- CaAgRhH6 (F-43m, no. 216), In substitutional on Ca, 1 in 8: AM05 calculated largest gap near EF 1.868 eV, calculated E_gap (HOMO-LUMO) 0.000 eV
- Ca3RhFeO6 (R-3c, no. 167), neutral O vacancy, 44-atom cell: PBEsol0 calculated largest gap near EF 2.847 eV, calculated E_gap (HOMO-LUMO) 2.847 eV, total spin moment per cell 20 Bohr magnetons, highest spin moment of any atom 4.076 Bohr magnetons
- BeCdZn2S4 (Cm, no. 8), P substitutional on S (site 1 of 8), 1 in 16: DFT-r2SCAN (remark: doubtful: the moment doesn't fit the electron count, so bands are partly filled on this k-mesh) calculated largest gap near EF 1.799 eV, calculated E_gap (HOMO-LUMO) 0.000 eV
- rhombohedral perovskite potassium niobate, Zn substitutional on Nb, 1 in 7: DFT-HSE06 calculated largest gap near EF 3.096 eV, calculated E_gap (HOMO-LUMO) 0.393 eV, total spin moment per cell 3 Bohr magnetons, highest spin moment of any atom 0.430 Bohr magnetons
- La5Ru3Al2 (I2_13, no. 199): PBE0 (remark: doubtful) calculated largest gap near EF 0.584 eV, calculated E_gap (HOMO-LUMO) 0.584 eV
- Cu3AsS4 (Pmn2_1, no. 31): DFT-HSE06 (remark: doubtful) calculated largest gap near EF 1.285 eV; vs lab value: band gap = 1.24 eV
- Ba4O3 (P-43m, no. 215), P substitutional on O, 1 in 12: DFT-PBEsol calculated largest gap near EF 0.234 eV, calculated E_gap (HOMO-LUMO) 0.000 eV
- wolframite-type magnesium tungstate (P2/c, no. 13): vdW-DF2 calculated largest gap near EF 3.532 eV, calculated E_gap (HOMO-LUMO) 3.532 eV; vs lab value: band gap = 4.06 eV (wolframite, monoclinic)
- MgCd6Te7 (Cm, no. 8), Sb substitutional on Cd (site 3 of 3), 1 in 12: DFT-HSE06 calculated largest gap near EF 1.067 eV, calculated E_gap (HOMO-LUMO) 1.067 eV, total spin moment per cell 1 Bohr magnetons, highest spin moment of any atom 0.426 Bohr magnetons
- RbICl6 (C2/m, no. 12): DFT-HSE06 calculated largest gap near EF 2.406 eV, calculated E_gap (HOMO-LUMO) 2.406 eV
- MgCd7Te8 (Fmm2): r2SCAN-L calculated largest gap near EF 1.258 eV, calculated E_gap (HOMO-LUMO) 1.258 eV
- enargite-type copper thiophosphate: rMS-RPBEl calculated largest gap near EF 1.456 eV, calculated E_gap (HOMO-LUMO) 1.456 eV